When orthorhombic AlTaO4 (space group Cmc21) is calculated with r2SCAN, the volume is 11.9 Å³/atom. In experiments on AlTaO4 (C2/m), the volume is 11.73 Å³/atom (diffraction). We ran PET-MAD-S 1.6 (machine-learned potential) on hexagonal HfSiC2 (space group P63mc) and found that its stiffness matrix element C44 is 59.05 GPa. We ran optB86b-vdW on cubic Ta (space group Im-3m) and found that its volume is 18.0 Å³/atom. Experiment gives it a volume of 18.06 Å³/atom (diffraction). When Hg (space group R-3m) is calculated with PET-MAD-S 1.6 (machine-learned potential), the volume is 26.9 Å³/atom. In experiments on Hg (P21/c), the volume is 45.13 Å³/atom (diffraction). We ran r2SCAN+rVV10+SOC on tetragonal SnGeC14 (space group P-42m) (remark: doubtful: it includes the strain energy of another functional's geometry) and found that its formation energy from the elements is 1.03 eV per atom. We ran PBEsol on hexagonal diamond Si (space group P63/mmc) and found that its elastic Debye temperature θ_D is 620.3 K. In experiments on Si (Fd-3m), the Debye temperature is 630 K (approximate value). We ran GW (G0W0@PBE) on 4H-SiC (+1.6% [1-100] uniaxial strain) and found that its calculated band gap E_g is 2.99 eV. In the lab, unstrained SiC (4H, P63mc) shows a band gap of 3.3 eV. We ran Stillinger-Weber (force field) on rhombohedral Hg6SSe5 (space group R3) and found that its stiffness matrix element C44 is 17.72 GPa, its ν (Hill average) is 0.338, its longitudinal wave speed c_L in a polycrystal is 3.134 km/s, its speed of sound (shear waves, polycrystal) is 1.549 km/s and its elastic Debye temperature θ_D is 171.3 K.